First-principles data

CaCu2Zn9 [I4_1/amd] by HSEsol => crystal density 6.92 g/cm3
Ag3PS4 [Cm], NM calculation by hybrid DFT (HSE06) => calculated energy gap 2.26 eV [lab value: Ag3PS4 (Pmn21): band gap = 2.43 eV (powder, diffuse reflectance)]
RbSr(CO3)F [P-6m2] by DFT (r2SCAN) => bulk modulus B 50 GPa
CaCu3Ru4O12 [Im-3] by DFT (r2SCAN) => mean atomic volume 10.2 Å3/atom [lab value: volume = 10.25 Å³/atom (diffraction)]
Mn3FeSi4 [R3] by DFT (r2SCAN) => bulk modulus B 190 GPa
perovskite TlCrO3 by DFT (r2SCAN) => ΔH_f -1.59 eV per atom
HfGe2O6 [C2/c], (11-1) surface by DFT (r2SCAN) => ionization potential (IP) 7.96 eV
Ba3MnN3 [P63/m] by DFT (r2SCAN) => mean atomic volume 22.8 Å3/atom